r2SCAN+rVV10 run on Ba3Ag2Zn2Sb4 [P-3m1] finished: average volume per atom = 30 Å3/atom
DFT (r2SCAN) run on ThMnRhSi2 [P42/mmc] finished: average volume per atom = 17 Å3/atom
DFT (r2SCAN) run on CsPaS3 [P63/mmc] finished: average volume per atom = 32 Å3/atom
DFT (PBE) run on SrRh2Zn2 [I4/mmm] finished: average volume per atom = 20 Å3/atom
DFT (r2SCAN) run on Mn2NiPtSb2 [Amm2] finished: average volume per atom = 17 Å3/atom
r2SCAN+rVV10 run on Cr2CClF [P2/m] finished: average volume per atom = 13 Å3/atom
DFT (r2SCAN) run on Ra2OSe [P4/nmm] finished: average volume per atom = 32 Å3/atom
hybrid DFT (HSE06) run on BiTh2O2 [I4/mmm] finished: average volume per atom = 21 Å3/atom
hybrid DFT (HSE06) run on HfVF6 [Fm-3m] finished: average volume per atom = 17 Å3/atom [expt.: volume = 16.25 Å³/atom (diffraction)]
DFT (PBE) run on RbLaO2 [R-3m] finished: average volume per atom = 20 Å3/atom [expt.: volume = 19.82 Å³/atom (diffraction)]
r2SCAN+rVV10 run on HgPt2I6 [P21/c], NM calculation finished: average volume per atom = 37 Å3/atom
DFT (r2SCAN) run on LuRhGe2 [Pnma] finished: average volume per atom = 17 Å3/atom
DFT (r2SCAN) run on BiThTiTaO8 [I-4] finished: average volume per atom = 13 Å3/atom
optB86b-vdW run on SnP4F2 [Pm] finished: average volume per atom = 19 Å3/atom
r2SCAN+rVV10 run on K3TaTe5 [P-62m] finished: average volume per atom = 33 Å3/atom
DFT (LDA) run on YBiSe3 [Pnma] finished: average volume per atom = 25 Å3/atom
DFT (PBE) run on ScNiAs [P-62m] finished: average volume per atom = 15 Å3/atom
DFT (r2SCAN) run on Li2HfAs2 [P-3m1] finished: average volume per atom = 18 Å3/atom
r2SCAN+rVV10 run on skutterudite rhodium triantimonide finished: average volume per atom = 25 Å3/atom [expt.: volume = 24.59 Å³/atom (diffraction)]
DFT (PBE) run on Ti2Ta3WOs4 [Cmmm] finished: average volume per atom = 16 Å3/atom
DFT (r2SCAN) run on NaGdO2 [I41/amd] finished: average volume per atom = 14 Å3/atom [expt.: volume = 14.28 Å³/atom (diffraction)]
DFT (r2SCAN) run on LiCo2As2 [I4/mmm] finished: average volume per atom = 15 Å3/atom
r2SCAN+rVV10 run on CrOsBr8 [C2] finished: average volume per atom = 28 Å3/atom
r2SCAN+rVV10 run on TlCuF5 [C2/c] finished: average volume per atom = 14 Å3/atom